First-principles data

crystal, symmetry, case, theory, calculated band gap [eV], experiment
δ-GaSe, P63mc, "+2.4% biaxial strain in the (0001) plane, other dimensions held", PBE+D3(BJ), 0.4, "GaSe (P63mc): band gap 3.5 eV (film, 1 layer, 77 K, scanning tunnelling spectroscopy)"